DFT results

[DFT-PBEsol] WNb₃ (No. 225): density of states within about 0.4 eV of the Fermi level = 0.999 states/eV per atom, shear modulus (Hill average) = 47.59 GPa, Young's modulus (Hill average) = 133.0 GPa, highest zone-centre vibration of the computed cell = 237.9 cm⁻¹, energy of mixing from Nb and W in the Im-3m structure = -31.12 meV/atom, Poisson's ratio (Hill average) = 0.397
[DFT-PBEsol] bcc Mo: density of states within about 0.4 eV of the Fermi level = 0.649 states/eV per atom, shear modulus (Hill average) = 125.4 GPa, Young's modulus (Hill average) = 327.4 GPa, elastic constant C11 = 493.7 GPa, elastic constant C12 = 174.7 GPa, elastic constant C44 = 106.6 GPa [experiment: shear modulus 125 GPa (polycrystal, 293 K), Young's modulus 320 GPa (bcc), C11 460 GPa (single crystal, 293 K, ultrasonic), C12 176 GPa (bcc), C44 109 GPa (bcc, single crystal, 300 K)]
[rev-vdW-DF2] B1 TaC: density of states within about 0.4 eV of the Fermi level = 0.314 states/eV per atom, Drude plasma energy (mean over directions) = 8.170 eV, resistivity times mean free path, ρλ (mean over directions) = 7.029 10⁻¹⁶ Ω m² [experiment: plasma energy 7.9 eV (fit to optical phase data)]
[DFT (LDA)] ullmannite-type PdSbS: density of states within about 0.4 eV of the Fermi level = 0.402 states/eV per atom
[SCAN] Sc₃HfN₄ (No. 221) (remark: doubtful): density of states within about 0.4 eV of the Fermi level = 0.136 states/eV per atom
[DFT-PBEsol] hcp Mg (P63/mmc): density of states within about 0.4 eV of the Fermi level = 0.405 states/eV per atom, highest zone-centre vibration of the computed cell = 255.6 cm⁻¹
[DFT-r2SCAN] Hf2CN (P4/mmm): density of states within about 0.4 eV of the Fermi level = 0.197 states/eV per atom
[DFT-PBE] hcp Hf: density of states within about 0.4 eV of the Fermi level = 0.863 states/eV per atom
[DFT (LDA)] TiPtSi (Pnma), on the lattice of ZrPtSi: density of states within about 0.4 eV of the Fermi level = 0.531 states/eV per atom
[DFT (LDA)] AuSb2 (Pa-3), at 2 GPa: density of states within about 0.4 eV of the Fermi level = 0.394 states/eV per atom
[DFT-PBE] diamond-cubic Ge: density of states within about 0.4 eV of the Fermi level = 0.047 states/eV per atom, shear modulus (Hill average) = 43.11 GPa, Young's modulus (Hill average) = 104.0 GPa, elastic constant C11 = 102.2 GPa, elastic constant C12 = 37.26 GPa, elastic constant C44 = 52.14 GPa [experiment: shear modulus 54.8 GPa, Young's modulus 130 GPa, C11 128.8 GPa (300 K), C12 48.3 GPa (single crystal, 298 K, adiabatic), C44 67.1 GPa (diamond structure)]
[DFT-PBEsol] rock-salt TiC (Fm-3m): density of states within about 0.4 eV of the Fermi level = 0.163 states/eV per atom, Drude plasma energy (mean over directions) = 3.598 eV, resistivity times mean free path, ρλ (mean over directions) = 23.50 10⁻¹⁶ Ω m²
[revTPSS] Ta2VB6 (R-3m): density of states within about 0.4 eV of the Fermi level = 0.387 states/eV per atom
[DFT-PBEsol] OsRuSi₂ (No. 123): density of states within about 0.4 eV of the Fermi level = 0.151 states/eV per atom, shear modulus (Hill average) = 128.9 GPa, Young's modulus (Hill average) = 337.8 GPa, highest zone-centre vibration of the computed cell = 333.3 cm⁻¹, energy of mixing from OsSi and RuSi in the Pm-3m structure = 2.932 meV/atom, Poisson's ratio (Hill average) = 0.310
[DFT-PBEsol] L12 Cu3Pd (Pm-3m): density of states within about 0.4 eV of the Fermi level = 0.363 states/eV per atom, shear modulus (Hill average) = 57.61 GPa, Young's modulus (Hill average) = 155.9 GPa, highest zone-centre vibration of the computed cell = 250.0 cm⁻¹, energy of mixing from Pd and Cu in the Fm-3m structure = -100.1 meV/atom, Poisson's ratio (Hill average) = 0.353
[DFT-PBEsol] gamma-AlTi: density of states within about 0.4 eV of the Fermi level = 0.879 states/eV per atom, shear modulus (Hill average) = 72.98 GPa, Young's modulus (Hill average) = 182.2 GPa, highest zone-centre vibration of the computed cell = 333.3 cm⁻¹, Poisson's ratio (Hill average) = 0.248, longitudinal speed of sound in a polycrystal = 7.437 km/s [experiment: AlTi (γ, P4/mmm): shear modulus 75.7 GPa (298 K), Young's modulus 175 GPa, Poisson's ratio 0.238]
[DFT-PBE] AlB2-type ScB₂: density of states within about 0.4 eV of the Fermi level = 0.298 states/eV per atom
[DFT-PBE] ZrSc3N4 (Pm-3m) (remark: doubtful): density of states within about 0.4 eV of the Fermi level = 0.148 states/eV per atom
[optB88-vdW] AlHfB₄ (No. 47): density of states within about 0.4 eV of the Fermi level = 0.136 states/eV per atom
[AM05] beta-AlLi: density of states within about 0.4 eV of the Fermi level = 0.185 states/eV per atom, Drude plasma energy (mean over directions) = 3.077 eV, resistivity times mean free path, ρλ (mean over directions) = 30.15 10⁻¹⁶ Ω m²
[DFT-PBEsol] L10 AuPd (No. 123) (remark: doubtful): density of states within about 0.4 eV of the Fermi level = 0.966 states/eV per atom, shear modulus (Hill average) = 51.14 GPa, Young's modulus (Hill average) = 140.9 GPa, Poisson's ratio (Hill average) = 0.377, longitudinal speed of sound in a polycrystal = 4.021 km/s, transverse speed of sound in a polycrystal = 1.785 km/s
[DFT-PBE] δ-TiN: density of states within about 0.4 eV of the Fermi level = 0.421 states/eV per atom
[SCAN] Au (Fm-3m): density of states within about 0.4 eV of the Fermi level = 0.309 states/eV per atom
[PBEsol+SOC] rock-salt ZrN (Fm-3m): density of states within about 0.4 eV of the Fermi level = 0.321 states/eV per atom